DFT results

DFT-PBE gives CsCl-type CsI (space group Pm-3m) an orientationally averaged electronic relative permittivity εr,∞ of 3.195. Experimentally, it has an electronic permittivity of 3.02.

DFT-PBE gives LiF an orientationally averaged electronic relative permittivity εr,∞ of 2.050, an orientationally averaged refractive index in the long-wavelength limit of 1.432 and a linear birefringence (e-ray index minus o-ray index) of 0.000. Experiment gives it an electronic permittivity of 1.9 (table mostly at 300 K) and a refractive index of 1.392 (single crystal, visible).

DFT-PBEsol gives wurtzite CdS (space group #186) ((11-20) in-plane biaxial strain of +2.4%, no out-of-plane cell relaxation) (remark: doubtful) an orientationally averaged electronic relative permittivity εr,∞ of 6.392 and an orientationally averaged refractive index in the long-wavelength limit of 2.528. When unstrained CdS (P63mc) is measured, the refractive index is 2.44 (single crystal, at 633 nm, light polarisation listed as parallel, [100] acoustic wave). When unstrained CdS (wurtzite, P63mc) is measured, the electronic permittivity is 5.2 (averaged).

DFT-PBEsol gives ordered Cd0.75Zn0.25S0.5Se0.5 (space group #35) (remark: doubtful) an orientationally averaged electronic relative permittivity εr,∞ of 7.152 and an orientationally averaged refractive index in the long-wavelength limit of 2.674.

DFT (LDA) predicts that GaP has an orientationally averaged electronic relative permittivity εr,∞ of 10.65, an orientationally averaged refractive index in the long-wavelength limit of 3.264 and a linear birefringence (e-ray index minus o-ray index) of 0.000. As measured, it has an electronic permittivity of 9.1 (300 K) and a refractive index of 3.45 (at 560 nm).

PBEsol+U gives TiO2 (space group #62) an orientationally averaged electronic relative permittivity εr,∞ of 4.075 and an orientationally averaged refractive index in the long-wavelength limit of 2.019. Measurements on TiO2 (phase not stated) find a refractive index of 2.584 (single crystal). Measurements on TiO2 (rutile, P42/mnm) find an electronic permittivity of 7.

DFT-PBE gives ordered Ga0.5Al0.5N (space group #156) an orientationally averaged electronic relative permittivity εr,∞ of 5.085, an orientationally averaged refractive index in the long-wavelength limit of 2.255 and a linear birefringence (e-ray index minus o-ray index) of 0.035. In the lab, Ga0.5Al0.5N (alloy, P63mc) shows an electronic permittivity of 4.4 (film, in the basal plane, infrared ellipsometry).

DFT-PBEsol predicts that ordered In0.4Al0.6P (space group #44) (remark: doubtful) has an orientationally averaged electronic relative permittivity εr,∞ of 9.269.

DFT-PBE gives zinc-blende ZnS (space group F-43m) an orientationally averaged electronic relative permittivity εr,∞ of 6.002, an orientationally averaged refractive index in the long-wavelength limit of 2.450 and a linear birefringence (e-ray index minus o-ray index) of 0.000. When it is measured, the electronic permittivity is 5 (zincblende) and the refractive index is 2.3624 (polycrystal, at 600 nm, 295 K). When ZnS (wurtzite, P63mc) is measured, the size of the birefringence is 0.02.

PBE+D2 gives Li2HCl (space group #166) an orientationally averaged electronic relative permittivity εr,∞ of 3.414.

DFT-PBEsol gives α-PbO2-type SnO2 (space group Pbcn) (+1% biaxial strain in the (010) plane) (remark: doubtful) an orientationally averaged electronic relative permittivity εr,∞ of 4.915 and an orientationally averaged refractive index in the long-wavelength limit of 2.217. When unstrained SnO2 (P42/mnm) is measured, the refractive index is 2 (at 589 nm). When unstrained SnO2 (rutile, P42/mnm) is measured, the electronic permittivity is 3.92 (low temperature).

DFT-PBEsol predicts that SrAgSF (space group #129) (uniaxial [001] strain of -1.2%) (remark: doubtful) has an orientationally averaged electronic relative permittivity εr,∞ of 5.354 and an orientationally averaged refractive index in the long-wavelength limit of 2.314.